1. InAlPBi (space group P3m1): MACE-MPA-0 (machine-learned potential) volume 28.3 Å³/atom
2. LaLuO3 (space group P3m1): PBEsol theoretical minimum direct energy gap 4.331 eV; vs experiment: LaLuO3 (Pnma): optical gap = 5.6 eV (at an unstated temperature, on a single crystal)